Simulation summary

Calculations on In3BAs4 (R-3m, No. 166) (at 6 GPa) with SOGGA yield a mean atomic volume of 18.3 A^3/atom.
With WC, we obtain for YTaN2O (P4mm) (remark: doubtful: it relaxed to a cell whose proportions differ from the given one's by over 8%) a mean atomic volume of 13.3 A^3/atom.
With HSE06, we obtain for AlIn4P3SbAs (Cc, No. 9) (P1 order with 100% unlike pairs) a mean atomic volume of 26.7 A^3/atom.
Calculations on Ni2Te (P63/mmc) with r²SCAN yield a mean atomic volume of 15.5 A^3/atom.
Calculations on In2Mn2Ba (I4/mmm, No. 139) with r²SCAN yield a mean atomic volume of 27.3 A^3/atom.
With SevenNet-l3i5 (machine-learned potential), we obtain for Ru3Ni2Sc6 (Immm, No. 71) a mean atomic volume of 17.8 A^3/atom.
Calculations on CuPdZr2 (P4/mmm, No. 123) (+1% uniaxial strain along [110]) with EAM (force field) (remark: doubtful: it relaxed to a cell whose proportions differ from the given one's by over 8%) yield a mean atomic volume of 18.1 A^3/atom.
With SCAN, we obtain for NbSiC2 (P6_3mc, No. 186) a mean atomic volume of 12.4 A^3/atom.
With AM05, we obtain for ordered Cd0.8Hg0.2O (I4/m, No. 87) a mean atomic volume of 13.4 A^3/atom.
With LDA, we obtain for YCa2S3 (P-3m1, No. 164) a mean atomic volume of 20.9 A^3/atom.
With PBEsol, we obtain for InY3S6 (Cmc2_1, No. 36) (-2.25% uniaxial strain along [100]) a mean atomic volume of 22.5 A^3/atom.
With PET-MAD-S 1.6 (machine-learned potential), we obtain for Al2Cr3NbC2 (P3m1, No. 156) a mean atomic volume of 11.9 A^3/atom.
With GFN1-xTB (tight binding), we obtain for InBi3Se6 (R3m, No. 160) a mean atomic volume of 25.7 A^3/atom.
Calculations on Au4PtSr (P-6m2, No. 187) with PBEsol yield a mean atomic volume of 20.2 A^3/atom.
With PBEsol, we obtain for B7NP6 (I-4m2, No. 119) (-1.5% biaxial strain in the (001) plane) a mean atomic volume of 10.5 A^3/atom.
With PBEsol, we obtain for Ga3In3P2As4 (P3m1, No. 156) (+1.6% biaxial strain in the (11-20) plane) a mean atomic volume of 25.0 A^3/atom.
Calculations on GaCuNi2 (P4/mmm, No. 123) with WC yield a mean atomic volume of 11.4 A^3/atom.
Calculations on Ga3B3As4Bi2 (P3m1, No. 156) with r²SCAN yield a mean atomic volume of 20.6 A^3/atom.
Calculations on CuPd2Hf (P4/mmm, No. 123) with LAK yield a mean atomic volume of 16.2 A^3/atom.
With PBEsol, we obtain for low-temperature monoclinic BiBaO3 (P2_1/c, No. 14) (+3% biaxial strain in the (001) plane) a mean atomic volume of 17.0 A^3/atom. In the lab, unstrained BiBaO3 (P21/c) shows a volume of 16.36 Å³/atom (diffraction).
Calculations on NiMnSb2 (P-3m1, No. 164) with HSE12 (remark: not the ground state) yield a mean atomic volume of 20.7 A^3/atom.
Calculations on Ni4CoPd4 (I4/mmm, No. 139) with SevenNet-0 (machine-learned potential) yield a mean atomic volume of 13.0 A^3/atom.
Calculations on RuMo3Nb4 (Pmmm, No. 47) (+2% biaxial strain in the (001) plane) with r²SCAN yield a mean atomic volume of 16.8 A^3/atom.
Calculations on Zn3NaKO4 (Cm, No. 8) with PBEsol yield a mean atomic volume of 13.4 A^3/atom.
With PBEsol, we obtain for Ti6Y2N (P-3m1) (at 3 GPa) a mean atomic volume of 17.6 A^3/atom.
Calculations on beta-MoGe2 (-0.8% uniaxial strain along [110]) with PBEsol yield a mean atomic volume of 14.8 A^3/atom. Measurements on unstrained MoGe2 (Pnma) find a volume of 15.65 Å³/atom (diffraction).
With LDA, we obtain for Zn2Ni5Cu (I4/mmm, No. 139) (remark: doubtful) a mean atomic volume of 10.6 A^3/atom.
Calculations on NbHf3C3N (Amm2, No. 38) with PET-MAD-S 1.6 (machine-learned potential) yield a mean atomic volume of 11.9 A^3/atom.
Calculations on Mo5CrTa6 (Immm, No. 71) with HSE06 yield a mean atomic volume of 16.2 A^3/atom.
With r²SCAN, we obtain for CoUP2 (P4/nmm, No. 129) (remark: doubtful) a mean atomic volume of 16.1 A^3/atom.
Calculations on TaZrCa2O6 (Fm-3m, No. 225) with AM05 yield a mean atomic volume of 13.2 A^3/atom.
With HSE06, we obtain for antiperovskite SnCa3O a mean atomic volume of 22.6 A^3/atom. Measurements on it find a volume of 22.59 Å³/atom (diffraction).